Ta4TiPt3 in Cmmm | DFT (r2SCAN) | formation enthalpy -0.5 eV atom⁻¹
Ti2GeO6 in C2/c | hybrid DFT (HSE06) (remark: doubtful: it includes the strain energy of another functional's geometry) | formation enthalpy -2.7 eV atom⁻¹
BaSr2RhO5 in Immm | hybrid DFT (HSE06) (remark: doubtful: it includes the strain energy of another functional's geometry) | formation enthalpy -2.2 eV atom⁻¹
TaNbW2 in P4/mmm | DFT (PBEsol) | formation enthalpy -0.1 eV atom⁻¹
Mn2Ir2Ni5 in C2/m | MACE-MPA-0 (machine-learned potential) | formation enthalpy -0.1 eV atom⁻¹
ScBi4SbTe9 in Cm, sheet, 1 layer | r²SCAN+rVV10 (remark: doubtful: it includes the strain energy of another functional's geometry) | formation enthalpy -0.4 eV atom⁻¹
La2Ir2Cu in Immm | hybrid DFT (HSE06) (remark: doubtful: it includes the strain energy of another functional's geometry) | formation enthalpy -0.6 eV atom⁻¹
Cd2TaNbO7 in Cm | r²SCAN-L (remark: doubtful: it includes the strain energy of another functional's geometry) | formation enthalpy -2.3 eV atom⁻¹
Y5CS5 in C2/m | DFT-LDA (remark: doubtful: it includes the strain energy of another functional's geometry) | formation enthalpy -2.0 eV atom⁻¹
Pd3PtSi8 in C2/m | DFT (r2SCAN) | formation enthalpy -0.2 eV atom⁻¹
MgCdZnS3 in P63mc | DFT (r2SCAN) | formation enthalpy -1.1 eV atom⁻¹
ordered AlP0.4Sb0.6 in R3m | DFT (r2SCAN) | formation enthalpy -0.4 eV atom⁻¹
La2Zn2SiGe in C2221 | SOGGA | formation enthalpy -0.7 eV atom⁻¹
CrIr2Rh in I4/mmm | PET-OMat-S (machine-learned potential) | formation enthalpy -0.1 eV atom⁻¹
La4Ni3Sb8 in P-4m2 | PET-OMat-S (machine-learned potential) | formation enthalpy -0.8 eV atom⁻¹
HfPtAl in P-62m | DFT (PBEsol) | formation enthalpy -1.0 eV atom⁻¹
In4PAsSb2 in P3m1 | DFT (PBEsol) | formation enthalpy -0.1 eV atom⁻¹
HfRh6SiP3 in P-6 | LAK (remark: doubtful: it includes the strain energy of another functional's geometry) | formation enthalpy -0.9 eV atom⁻¹
Fe9Al7In5 in P1 | DFT (r2SCAN) | formation enthalpy 0.0 eV atom⁻¹
ordered PbS0.2Se0.8 in Immm | DFT (r2SCAN) | formation enthalpy -0.7 eV atom⁻¹
Be2SnSiSb4 in I-4 | PET-MAD-S 1.6 (machine-learned potential) | formation enthalpy 0.0 eV atom⁻¹
Hf2CS in R3m | DFT (r2SCAN) | formation enthalpy -1.5 eV atom⁻¹
LuNi in Pnma | r²SCAN+rVV10 | formation enthalpy -0.5 eV atom⁻¹; vs experimental value: formation enthalpy -95 kJ/mol (give or take 0.023, by high-temperature direct synthesis calorimetry)
Mg2BN2Br in C2/c | PET-MAD-S 1.6 (machine-learned potential) | formation enthalpy -1.3 eV atom⁻¹
Ag2SiS3 in Cmc21 | hybrid DFT (HSE06) | formation enthalpy -0.5 eV atom⁻¹
Hf6InGaN in P3m1 | DFT (PBEsol) | formation enthalpy -0.6 eV atom⁻¹
CaMg3C6 in Pm | PET-MAD-S 1.6 (machine-learned potential) | formation enthalpy -0.1 eV atom⁻¹
Ti2TaMo2 in R-3m | MACE-MPA-0 (machine-learned potential) | formation enthalpy -0.1 eV atom⁻¹
Ta2Ni5 in Ibam | hybrid DFT (HSE06) (remark: doubtful: it includes the strain energy of another functional's geometry) | formation enthalpy -0.2 eV atom⁻¹
Cs2IBr3F2 in I4mm | PET-MAD-S 1.6 (machine-learned potential) | formation enthalpy -1.6 eV atom⁻¹
Ba3YHf2O9 in P-3m1 | DFT (r2SCAN) | formation enthalpy -3.4 eV atom⁻¹
BaTiV2O8 in P-3m1 | DFT (r2SCAN) | formation enthalpy -3.0 eV atom⁻¹